CsCl-type ZnMn: theory against experiment

Lattice constant a
- calculated, r2SCAN: 3.056 Å
- calculated, PBE: 3.022 Å
- measured: 3.07 Å (diffraction)

Volume
- calculated, r2SCAN: 14.1 Å³/atom
- calculated, PBE: 13.85 Å³/atom
- calculated, PBEsol: 12.72 Å³/atom
- calculated, MACE-MPA-0 (machine-learned potential): 13.73 Å³/atom
- calculated, PET-OMat-S (machine-learned potential): 13.61 Å³/atom
- calculated, HSE06: 15.53 Å³/atom
- calculated, LDA: 12.11 Å³/atom
- calculated, OFR2: 13.83 Å³/atom
- calculated, SevenNet-0 (machine-learned potential): 13.63 Å³/atom
- calculated, LAK: 15.29 Å³/atom
- calculated, SCAN+rVV10: 13.96 Å³/atom
- calculated, HISS: 15.74 Å³/atom
- calculated, vdW-DF-cx: 13.08 Å³/atom
- calculated, SevenNet-l3i5 (machine-learned potential): 13.51 Å³/atom
- measured: 14.47 Å³/atom (diffraction)